r2SCAN+DMFT at 600 K with a fixed double counting, paramagnetic, with an assumed rate for phonons gives VCoSb (space group F-43m) a DMFT resistivity at 600 K of 203 uOhm cm and a Seebeck coefficient S at T = 600 K from dynamical mean-field theory of -47.8 uV/K.
DFT-HSE06 predicts that monoclinic Ba₂SiTe₄ (space group No. 11) has a calculated direct band gap of 1.93 eV, a ρ of 5.07 g/cc and a decomposition energy (negative if stable) of 0 meV/atom. Experimentally, Ba2SiTe4 (P21/m) has a density of 5.22 g/cm³ (monoclinic).
HSE06, with r2SCAN's spin-orbit correction predicts that orthorhombic Cs₂Se₅ (space group No. 19) has a calculated band gap energy Eg of the photodiode material of 1.68 eV.
DFT-r2SCAN gives tetragonal YNi₄In₆ (space group No. 121) a λ⟨ω²⟩ of 39.1 meV² and a r2SCAN logarithmically averaged phonon energy ħω_log, with the spin-orbit coupling correction if any of 11.2 meV.
DFT-PBEsol predicts that trigonal Cr₂C (space group No. 162) (wavelength: 633, thickness: 10) has a b* of 2, a C* value in CIELAB colour space of 2, an integrated solar absorptance A_sol of an optically flat surface of 36 %, a light transmittance τv of a layer of thickness 10 nm under daylight illumination of 17 %, a width of the spectral range with hyperbolic behavior of 0.00 eV and a variation of reflectance R with polarisation at 633 nm of 1 points.
DFT-r2SCAN gives LuRhO₃ perovskite a ρ of 9.79 g/cc, a decomposition energy (negative if stable) of -32 meV/atom and a cohesive energy Ec of 6.07 eV/atom.
DFT-r2SCAN predicts that tetragonal TiVN (space group No. 129) has an electrical resistivity due to phonon scattering at room temperature in the direction of highest conductivity, calculated with r²SCAN of 14.09 uOhm cm, a resistivity anisotropy ρ_max/ρ_min (r2SCAN) of 1.54, a Ziman resistivity ρe-ph at T = 77 K (r²SCAN) of 0.97 uOhm cm, a temperature coefficient of the phonon-limited resistivity at room temperature in r2SCAN of 0.452 % per K, a Drude mean free time of electrons at room temperature from the r2SCAN functional of 13.2 fs and an unscreened plasma frequency ωp from the r²SCAN functional of 4.81 eV.
DFT-r2SCAN predicts that orthorhombic CaY₂Ge₄O₁₂ (space group No. 67) has a shear modulus of elasticity of 61 GPa and an E of 158 GPa.
r2SCAN+rVV10 predicts that orthorhombic Rb₂Se₅ (space group No. 19) has a calculated direct band gap of 1.11 eV.
DFT-r2SCAN predicts that CaF2-type NiSi₂ has a λ⟨ω²⟩ of 209 meV² and a r2SCAN logarithmically averaged phonon energy ħω_log, with the spin-orbit coupling correction if any of 20.2 meV.
r2SCAN+rVV10 predicts that BaSn2S3 (space group P21/m) has a magnetization M of 0.0 μB per atom.
DFT-HSE06 predicts that orthorhombic MgHg₂Se₂S (space group No. 36) has a HSE06 lattice thermal conductivity in the a direction at room temperature from the phonon BTE of 0.92 W/mK, a κ_lat along the b axis at room temperature from the phonon Boltzmann equation in HSE06 of 0.98 W/mK, a phonon thermal conductivity along c at room temperature from Boltzmann transport calculations with the HSE06 hybrid functional of 1.12 W/mK, a Λ50 at room temperature (phonon BTE, HSE06) of 80.6 nm, an average isotopically pure lattice thermal conductivity at room temperature (BTE, HSE06) of 1.01 W/mK and a relative contribution of four-phonon processes to the scattering of heat-carrying modes at room temperature, from the Boltzmann transport equation with HSE06 of 33.0 %.
DFT-r2SCAN gives trigonal TaFe₄Ir (space group No. 156) a cell volume per atom of 13 A^3/atom.
DFT-r2SCAN gives tetragonal Mn₃Co₄Ga (space group No. 139) a maximum local magnetic moment of 3.12 μ_B, a saturation magnetisation μ_0M_s of 1.55 T, a magnitude of the spin polarisation P at the Fermi energy of 72 % and an energetic preference for ferromagnetism over the lowest-lying alternative ordering of 94 meV per magnetic atom.
G₀W₀@r2SCAN gives monoclinic Hf₂(PO₄)₂(SeO₄) (space group No. 7) a calculated lowest direct QP bandgap (G0W0, before subtracting the exciton binding energy) of 7.08 eV.
r2SCAN+U predicts that ZnVO(SeO3)2 (space group P21/c) has an enthalpy of formation of -1.5 eV/atom.
DFT-r2SCAN gives monazite-type PrVO₄ a κ_lat along the a axis at room temperature from the phonon Boltzmann equation in r2SCAN of 2.62 W/mK, a b-axis lattice thermal conductivity at room temperature from the Boltzmann transport equation with r2SCAN of 2.39 W/mK, a lattice thermal conductivity along the c axis at room temperature (BTE, r2SCAN) of 2.51 W/mK, a phonon MFP at 50% of cumulative κL at room temperature from the Boltzmann transport equation with r2SCAN of 12.8 nm, an average lattice thermal conductivity κL at room temperature without isotope scattering (Boltzmann transport equation, r2SCAN) of 2.39 W/mK and a r2SCAN BTE 4ph share of heat-carrying phonon scattering at room temperature of 11.5 %.
r2SCAN+U predicts that orthorhombic NiSeO₄ (space group No. 63) has a cell volume per atom of 12 A^3/atom. Experiment gives it a volume of 11.58 Å³/atom (diffraction).
Boltzmann equation in r2SCAN predicts that Sn5Se7 (space group C2/m) (remark: without scattering by electrons) has a r2SCAN anisotropy ratio (max/min) of the lattice thermal conductivity κL at room temperature of 4.83, a smallest principal value of the lattice thermal conductivity tensor at room temperature calculated with the r²SCAN functional of 0.36 W/mK and an average κL at room temperature (BTE, r2SCAN) of 0.85 W/mK.
DFT-r2SCAN gives BaCd (space group Pm-3m) an ω_log (r2SCAN) of 6.5 meV, a λL (clean limit, r2SCAN) of 52 nm, a clean-limit coherence length (r2SCAN) of 1992 nm and a twice the first moment of the Eliashberg function α²F(ω) in r2SCAN of 25 meV².
DFT-r2SCAN gives the (010) surface of MnRhSb6 (space group C2/m) a surface energy per unit area of 0.7 J/m2.
DFT-r2SCAN gives cubic Pd₆AuTe (space group No. 225) a ρ of 12.48 g/cc, a decomposition energy (negative if stable) of 34 meV/atom, a cohesive energy Ec of 3.94 eV/atom and a DOS(EF) of 0.84 per eV per atom.
DFT-r2SCAN predicts that orthorhombic InGa₂N₃ (space group No. 36) has a κ_lat along the a axis at room temperature from the phonon Boltzmann equation in r2SCAN of 62.91 W/mK, a b-axis lattice thermal conductivity at room temperature from the Boltzmann transport equation with r2SCAN of 67.31 W/mK, a lattice thermal conductivity along the c axis at room temperature (BTE, r2SCAN) of 68.96 W/mK, a phonon MFP at 50% of cumulative κL at room temperature from the Boltzmann transport equation with r2SCAN of 441.1 nm, an average lattice thermal conductivity κL at room temperature without isotope scattering (Boltzmann transport equation, r2SCAN) of 70.22 W/mK and a r2SCAN BTE 4ph share of heat-carrying phonon scattering at room temperature of 3.5 %.
PBEsol with the coupling to phonons gives tetragonal Zr₄AlGe (space group No. 97) a linear specific heat coefficient of 15.49 mJ/(mol K²).